Computed values

[B3PW91] Si2N2O (space group Cmc21), -1.5% biaxial strain in the (010) plane: computed band gap = 7.3 eV
[DFT-HSE06] ordered YSc₀.₅In₀.₅N₂ (space group Cmmm), at a pressure of 2 GPa: computed band gap = 1.9 eV
[r2SCAN0] ordered Ga₀.₂Al₀.₈As (space group I4̄m2), at the lattice parameters of GaAl₄P₅: computed band gap = 2.7 eV
[DFT-PBEsol] wakefieldite (O₄VY), biaxial ε_∥ = -3%, (001) plane: computed band gap = 2.9 eV; vs lab value: unstrained O4VY (I41/amd): band gap = 3.78 eV (optical absorption)
[CAM-B3LYP] PbLaAuSeTe2 (space group Cmcm): computed band gap = 3.9 eV
[mBJ] AlB₂N₂P (space group I4̄m2), uniaxial ε_[110] = +3%, ε_⊥ = 0: computed band gap = 2.2 eV
[DFT-PBEsol] GaSnSrZn₂ (space group Imm2): computed band gap = 0.0 eV
[DFT-PBEsol] Cd2GeSe4 (space group I-42m), +0.8% biaxial strain in the (001) plane: computed band gap = 1.3 eV
[r2SCAN+D3(BJ)] PoTeSe4 (space group P2/m): computed band gap = 0.4 eV
[rSCAN] cubic NZr: computed band gap = 0.0 eV; vs lab value: band gap = 0 eV (a metal, no gap)
[PBE0] LaAgOS (space group Cmme), on the lattice of LaAuOS: computed band gap = 3.2 eV
[DFT-HSE06] AlBP₂ (space group R3m): computed band gap = 1.3 eV
[optB86b-vdW] NbNiSi₂ (space group P4/nmm): computed band gap = 0.0 eV
[DFT-r2SCAN] As₂Ga₂InSb (space group Cm): computed band gap = 0.3 eV
[DFT (LDA)] F₆Li₂MoNa (space group R3̄), +3% axial strain in the [0001] direction: computed band gap = 1.5 eV
[HISS] ordered Ga₂S₂Te₀.₅Se₀.₅ (space group Imm2), at the lattice parameters of Al₄S₄TeSe: computed band gap = 3.4 eV
[HISS] Al₅PtTaTi (space group Pmm2): computed band gap = 0.0 eV
[DFT-HSE06] VP (space group Pnma): computed band gap = 0.0 eV
[DFT-HSE06] Cd2HfSnO6 (space group R3), +3% biaxial strain in the (0001) plane: computed band gap = 3.3 eV
[vdW-DF-C09] BGa₂N₅Sc₂ (space group Imm2), at the lattice parameters of Ga₂Al₂BN₅: computed band gap = 2.1 eV
[HSEsol] Co₃Mo₂Ti₃V₃W (space group Imm2): computed band gap = 0.0 eV
[rVV10] La4Pd2Zn2BC (space group I4/mmm), +1.2% uniaxial strain along [100]: computed band gap = 0.0 eV
[DFT-HSE06] Au₂HfSc₂ (space group P3̄m1): computed band gap = 0.0 eV
[r2SCAN+rVV10] MoNi₆Zn (space group P4/mmm), at the lattice parameters of MoPd₆Zn: computed band gap = 0.0 eV
[DFT-r2SCAN] Ca3Cd (space group Pm-3m): computed band gap = 0.0 eV
[DD-RSH-CAM] Al₂MgS₃Se (space group Cm): computed band gap = 4.3 eV
[DFT-HSE06] Al₃Ir₂PtTi₃ (space group P6̄2m): computed band gap = 0.0 eV
[DFT-PBEsol] GaMg₄Ni (space group I422): computed band gap = 0.0 eV
[PBEsol+DMFT] Al₄Ir₆TaV (space group I4/mmm), -1.2% axial strain in the [001] direction: computed band gap = 0.0 eV
[DFT-HSE06] BBa₃N₃ (space group P4/mmm): computed band gap = 1.4 eV
[DFT-PBEsol] InAl2NSb2 (space group Cm), on the lattice of InGa2NSb2: computed band gap = 0.0 eV
[GW (G₀W₀@r2SCAN)] F₂O₂Pt (space group P1̄): computed band gap = 2.9 eV